We ran PBE+D3(BJ) on a sheet of VPBr [P3m1] (3 layers) and found that its cleavage energy is 0.62 J/m².

When the La3Y (0001) surface [P63/mmc, #194] (9.0 Å thick film) is calculated with PBE, the work function is 3.17 eV.

We ran r2SCAN on a Ge atom occupying a Sb lattice site in Mg3AsSb [Pmm2, #25] (with 12.5% germanium) and found that its lattice constant a is 4.316 Å, its lattice constant b is 4.612 Å, its lattice constant c is 6.524 Å, its mean distance from the doped site to its 6 nearest neighbours is 2.689 Å and its change in volume per atom is -1.368 %.

When a sheet of PbSi3C3Sn [P3m1] (2 layers) is calculated with rev-vdW-DF2, the mean distance to the nearest neighbour is 2.063 Å, the height between the outermost atoms is 24.91 Å and the mean spacing of the layers is 14.22 Å.

When the LiAlO2 (001) surface [P41212, #92] (6.3 Å thick film) is calculated with PBE, the surface energy is 1.51 J/m².

When WReO6 [P4/mmm, #123] is calculated with PBE, the density of states within about 0.4 eV of the Fermi level is 0.162 states/eV per atom.

When the (010) surface of Cd4SSe3 [Cm] (8.5 Å film) is calculated with revPBE+D3(BJ), the ionization potential is 5.82 eV.

When the (11-20) surface of YInAl2N4 [R3m] (7.8 Å film) is calculated with PBE (remark: doubtful: it includes the strain energy of another functional's geometry), the surface energy is 1.62 J/m².

We ran PBE on Ti3V2Si3 [P63/mcm, #193] and found that its density of states within about 0.4 eV of the Fermi level is 0.657 states/eV per atom.

When a B atom occupying a Si lattice site (site 2 of 5) in CSi5 [P3m1, #156] (site fraction 1/20) is calculated with LDA, the density of states within about 0.4 eV of the Fermi level is 0.118 states/eV per atom.

We ran PBE on the NiSi (010) surface [Pmmn, #59] (11.4 Å thick film) and found that its work function is 4.89 eV. Measurements on NiSi (Pnma) find a work function of 4.7 eV.

We ran PBEsol on W2CrMoO12 [Pmm2, #25] and found that its volume is 13.6 Å³ per atom.

We ran r2SCAN+SOC on an In atom occupying an Ag lattice site in B11 ZrAg (site fraction 1/16) and found that its density of states within about 0.4 eV of the Fermi level is 0.508 states/eV per atom.

We ran HSE06@PBE on Ba2ZrSnO6 [P4/mmm, #123] and found that its theoretical widest gap near the Fermi level is 4.057 eV and its theoretical gap between filled and empty levels is 4.057 eV. In the lab, BaZr0.5Sn0.5O3 (alloy, Pm-3m) shows a band gap of 4.2 eV (UV-vis diffuse reflectance at room temperature).

We ran HSE06@PBE on the ZrGeTe4 (110) surface [Cmc21, #36] (3.8 Å thick film) and found that its theoretical smallest direct gap is 2.071 eV.

When hexagonal diamond Sn [P63/mmc, #194] is calculated with PET-OMAD-S (machine-learned potential), the volume is 34.8 Å³ per atom. In the lab, Sn (I41/amd) shows a volume of 27.06 Å³/atom (298 K, diffraction).

We ran PBEsol on the ordered Ta0.5Nb0.5Se4 (110) surface [P422, #89] (16.7 Å thick film) and found that its work function is 4.03 eV.

When a neutral Zn vacancy (site 1 of 2) in Zn3SiGe2N6 [C2/m, #12] (36-atom supercell) is calculated with r2SCAN, the theoretical widest gap near the Fermi level is 2.002 eV and the theoretical gap between filled and empty levels is 0.000 eV.

We ran PBE on InGaAsSb [P3m1, #156] and found that its lattice constant a is 4.371 Å, its lattice constant c is 7.264 Å, its density is 5.267 g/cm³, its mean distance to the nearest neighbour is 2.656 Å and its shortest distance between two atoms is 2.624 Å.

When TiSTe [P3m1, #156] is calculated with LDA, the density of states within about 0.4 eV of the Fermi level is 0.441 states/eV per atom.

We ran PET-MAD-S 1.6 (machine-learned potential) on a neutral S vacancy in LiSbS3 [R3c] (30-atom cell, from the pure elements) and found that its formation energy is -0.31 eV.

When monoclinic ZrO2 is calculated with MACE-MPA-0 (machine-learned potential), the volume is 12.3 Å³ per atom. Experimentally, it has a volume of 11.74 Å³/atom (diffraction).

When the Al5InP6 (010) surface [Cm, #8] (5.9 Å thick film) is calculated with PBEsol, the surface energy is 1.03 J/m².

We ran GLLB-SC on a (001)-oriented film of Sr2PdO3 (roughly 13 angstroms thick) and found that its theoretical band gap is 1.15 eV.

We ran PBE on a Se atom occupying a C lattice site in WC-type TaC (site fraction 1/18) and found that its lattice constant a is 3.082 Å, its lattice constant c is 2.917 Å, its mean distance from the doped site to its 6 nearest neighbours is 2.507 Å and its change in volume per atom is 3.184 %.

When TiIrO4 [Cmmm, #65] is calculated with PBE, the density of states within about 0.2 eV of the Fermi level is 0.367 states/eV per atom.

When a neutral Hg-on-Zn antisite (site 2 of 3) in HgZnS2 [P3m1] (36-atom cell, from the pure elements) is calculated with PBE, the formation energy is 1.26 eV.

We ran HSE06@PBE on a (110) film of GaN (about 10 Å thick, with In for the outermost Ga) and found that its theoretical smallest direct gap is 1.158 eV.

When a 2D sheet of VSnS2Se2 is calculated with PW91, the net magnetic moment is 0.15 μB per atom.

We ran PET-OMAD-S+D3(BJ) (machine-learned potential) on GeS2 [P3221, #154] and found that its formation energy is -0.38 eV per atom. In experiments on GeS2 (phase not stated), the formation enthalpy is -0.4332 eV/atom (298 K).

When the 2H-SiC (10-10) surface (13.3 Å slab, dangling bonds saturated with H) is calculated with MS2 (remark: doubtful: it includes the strain energy of another functional's geometry), the surface energy relative to the bulk and H2 molecules is -0.141 J/m².

When a Cl atom occupying a Se lattice site (next to 3 Sc) in Pb2Sc2Se5 [P-3m1, #164] (site fraction 1/20) is calculated with rev-vdW-DF2 (remark: doubtful), the net spin moment of the cell is 0.333 μB and the largest spin moment on one atom is 0.013 μB.